cotunnite (lead chloride), biaxially strained by +2.4% in the (010) plane by DFT-PBEsol => lowest optical phonon at the zone centre (negative if imaginary) 18.34 cm⁻¹, mean electronic relative permittivity 5.055, long-wavelength refractive index (mean over directions) 2.248 [measured: unstrained PbCl2 (Pnma): electronic permittivity 4.5 (square of refractive index); unstrained PbCl2 (cotunnite, Pnma): refractive index 2.199 (at 589 nm)]
Co3Pt2Ni3 [P-4m2, no. 115], biaxially strained by -0.8% in the (001) plane by rSCAN (remark: doubtful) => energy relative to the unstrained cell 1.496 meV/atom, mean in-plane stress, positive in tension -2.280 GPa
Cd2SeTe [R3m], -1.2% biaxial strain in the (0001) plane by bond-order (force field) => energy relative to the unstrained cell 1.715 meV/atom, mean in-plane stress, positive in tension -0.838 GPa
KCu2NbSe4 [Ama2, no. 40], biaxially strained by -1.6% in the (001) plane by MACE-MPA-0 (machine-learned potential) => volume 26.8 Å³ per atom [measured: unstrained KCu2NbSe4 (Ama2): volume 25.42 Å³/atom (diffraction)]
CdMg2Bi2 [P-3m1, no. 164] by DFT-PBEsol => lowest optical phonon at the zone centre (negative if imaginary) 47.80 cm⁻¹
chalcopyrite copper gallium diselenide, uniaxial strain ε = +0.5% along [001] by PBEsol+D3(BJ) => volume 21.5 Å³ per atom [measured: unstrained CuGaSe2 (I-42d): volume 21.76 Å³/atom (293 K, diffraction)]
sodium niobate [Amm2, no. 38], uniaxial strain ε = -3% along [010] by PET-OMat-S (machine-learned potential) => volume 12.9 Å³ per atom [measured: unstrained NaNbO3 (Pbcm): volume 11.88 Å³/atom (diffraction)]
wurtzite cadmium sulfide, biaxially strained by -1.2% in the (11-20) plane by DFT-PBEsol => strain normal to the (11-20) plane 1.406 %
TaWNi6 [P-6m2, no. 187] by LAK => density of states within about 0.2 eV of the Fermi level 0.561 states/eV per atom
Ba3ZrTi2O9 [P4mm, no. 99] by DFT-r2SCAN => calculated band gap 2.21 eV
lithium gallium selenide [Pmn21, no. 31] by DFT-PBE => volume 24.5 Å³ per atom [measured: LiGaSe2 (Pna21): volume 22.98 Å³/atom (diffraction)]
Mg5HgSTe2Se3 [Cm, no. 8], biaxially strained by +1.2% in the (100) plane by DFT-PBEsol => mean electron mass 0.15 electron masses